At the DFT-PBEsol level, the (100) surface of ZrO2 (P42/nmc) (7.2 Å film) (remark: doubtful: it includes the strain energy of another functional's geometry) shows a specific surface energy of 1.1 J m-2. Experimentally, ZrO2 (tetragonal, P42/nmc) has a mean surface energy of 0.9 J/m² (nanostructure, surface enthalpy, nanocrystalline samples, area from XRD crystallite size, oxide melt solution calorimetry). According to DFT-PBEsol, the (110) surface of Mo2Pt3Pd (Pmm2) (6.7 Å film) has a ⟨dNN⟩ of 2.663 angstrom, a film thickness t from the outermost nuclear positions of 4.571 angstrom and a minimum nearest-neighbour distance of 2.604 angstrom. According to PBE+D3(BJ), a freestanding sheet of monoclinic BiTaS2Se2 (Cm, no. 8) (2 ML) has a density of states within about 0.2 eV of the Fermi energy of 0.228 states/eV per atom. According to DFT-PBEsol, a neutral Mn vacancy in rutile MnF2 (P42/mnm) (24-atom cell) (remark: doubtful: the moment doesn't fit the electron count, so bands are partly filled on this k-mesh) has a computed largest gap near EF of 0.899 eV and a computed HOMO-LUMO gap of 0.000 eV. Measurements on undoped MnF2 (rutile, P42/mnm) find a band gap of 9.0 eV. At the DFT-PBEsol level, Y2Sc2InN5 (I4mm) (remark: doubtful: the gap is so narrow that the bands may be inverted) shows a conduction-band effective mass of 0.20 m₀. According to PET-OMat-S (machine-learned potential), a (110)-oriented tetragonal ordered EuS0.5Te0.5 surface (P4/mmm, no. 123) (6.2 Å thick) has a specific surface energy of 0.3 J m-2. According to DFT-r2SCAN, a (100)-oriented orthorhombic Ni2InSb surface (Pmn2_1, no. 31) (3.8 Å thick) (remark: doubtful: it includes the strain energy of another functional's geometry) has a specific surface energy of 0.9 J m-2. According to PBE0@PBE, arsenic incorporated on the phosphorus sublattice (AsP) in monoclinic TaPO5 (C2/c, no. 15) (1/4 substitution) has a computed largest gap near EF of 6.303 eV and a computed HOMO-LUMO gap of 6.303 eV. At the PBEsol+D3 level, a freestanding sheet of Hg2Sb2Se5S shows an ionization potential (IP) of 5.5 eV. According to DFT-PBEsol, a (100)-oriented tetragonal CaCO surface (I4mm, no. 107) (5.4 Å thick) has a computed band gap Eg of 0.0 eV. At the DFT-PBEsol level, monoclinic Cs2LiGaH4F2 (C2/m, no. 12) shows a polycrystalline transverse sound velocity of 1.799 km s⁻¹ and a Debye temperature from elastic constants of 237.0 K. At the DFT-PBEsol level, a (100)-oriented β-tin-type indium monoantimonide surface (8.7 Å thick) shows a specific surface energy of 0.4 J m-2. According to PBE+D3(BJ), germanium incorporated on the antimony sublattice (GeSb) in orthorhombic SbI4 (Imma, no. 74) (1/6 substitution) has a lattice parameter along the a axis of 8.450 angstrom, a b lattice parameter of 8.398 angstrom, a cell length c of 10.80 angstrom, a doped-site bond distance d_avg, averaged over the 6 nearest neighbours of 2.959 angstrom and a change in cell volume per atom of -0.527 %. According to RPBE, the (010) surface of PtGe2 (Pnnm) (12.4 Å film) has a density of states within about 0.2 eV of the Fermi energy of 0.418 states/eV per atom. At the rev-vdW-DF2 level, orthorhombic platinum monosilicide (Pnma, no. 62) shows a density of states within about 0.4 eV of the Fermi energy of 0.254 states/eV per atom. According to BLYP, a (11-20)-oriented trigonal LuYO3 surface (P3m1, no. 156) (3.6 Å thick) has an electron affinity χ of 1.2 eV. At the HSE06@PBE level, a (010)-oriented monoclinic ordered Zr0.5Hf0.5O2 surface (P2_1/m, no. 11) (3.4 Å thick) shows a computed band gap Eg of 6.3 eV. At the DFT-PBEsol level, the (100) surface of W2Co2BAs (Pmn21) (3.4 Å film) shows a ⟨dNN⟩ of 2.160 angstrom, a film thickness t from the outermost nuclear positions of 2.899 angstrom and a minimum nearest-neighbour distance of 1.928 angstrom. According to DFT-PBE, the (110) surface plane of bunsenite (nickelous oxide) (7.4 Å thick) (remark: not the ground state; doubtful) has a density of states within about 0.2 eV of the Fermi energy of 0.668 states/eV per atom, a spin polarization near EF of -24.38 % and a maximum atom-resolved spin moment of 1.145 μB. According to MACE-MPA-0 (machine-learned potential), tetragonal LaRhGe3 (I4mm, no. 107) has a cell volume per atom of 20 Å³/atom. At the DFT-PBE level, tetragonal Na2Li4MnCl8 (I4/mmm, no. 139) shows a net magnetization of 0.3 Bohr magnetons per atom. According to DFT-PBEsol, Fe substituting for Ni (3-fold site) in Ni20B6Sn3 (Fm-3m) (1 in 20) has a maximum atom-resolved spin moment of 0.005 μB. According to DFT-HSE06, a neutral sulfur vacancy defect (VS) in rhombohedral CdPbSSe (R3m, no. 160) (cell size N_atoms = 28) has a computed largest gap near EF of 0.812 eV and a computed HOMO-LUMO gap of 0.812 eV. At the HSE06@PBE level, a (11-20)-oriented trigonal ordered Ga0.5Al0.5N surface (P3m1, no. 156) (9.4 Å thick) shows a computed smallest direct gap of 3.622 eV. At the DFT-PBE level, a (100)-oriented anti-rutile dititanium nitride surface (9.9 Å thick) shows an E_vac − EF of 3.3 eV. At the PET-MAD-S 1.6 (machine-learned potential) level, rhombohedral InAlCTe (R3m, no. 160) shows a Voigt–Reuss–Hill shear modulus of 25.11 GPa, a Young's modulus E in the Hill approximation of 65.55 GPa, a second-order elastic constant C11 of 136.3 GPa, a second-order elastic constant C12 of 41.48 GPa, a second-order elastic constant C13 of 24.89 GPa and a second-order elastic constant C33 of 75.89 GPa. According to r2SCAN+D3(BJ)-ATM, orthorhombic La3Sc (Imm2, no. 44) has a density of states within about 0.2 eV of the Fermi energy of 1.567 states/eV per atom and a ⟨vF⟩ of 2.224 10⁵ m/s. According to B3LYP, a neutral copper interstitial defect (Cu_i) in wurtzite magnesium telluride (-0.75% biaxial strain in the (0001) plane, 36-atom supercell) (remark: doubtful) has a net magnetic moment of the simulation cell (spin only) of 1 μB. At the AM05 level, a (001)-oriented orthorhombic CoPt surface (Pmma, no. 51) (4.6 Å thick) shows an E_vac − EF of 5.4 eV. At the r2SCAN+D3(BJ)-ATM level, a freestanding sheet of orthorhombic diantimony triselenide (Sb2Se3) (Pnma, no. 62) (layer count 1) shows an ionization potential (IP) of 5.3 eV. As measured, Sb2Se3 (orthorhombic, Pbnm setting, Pnma) has an ionisation energy of 5.13 eV ((100) face, XPS valence band edge and secondary electron cut-off). According to MS2, rhombohedral K4Ta3NbS12 (R3m, no. 160) (remark: doubtful: the cell and its end members may not have kept one structure) has an excess enthalpy over a mechanical mixture of R3m KNbS3 and R3m KTaS3 of -0.208 meV per atom. At the DFT-PBE level, monoclinic yttrium orthotantalate (YTaO4) (P2_1, no. 4) shows a computed smallest direct gap of 3.347 eV. When YTaO4 (C2/c) is measured, the band gap is 5.0 eV (transmittance).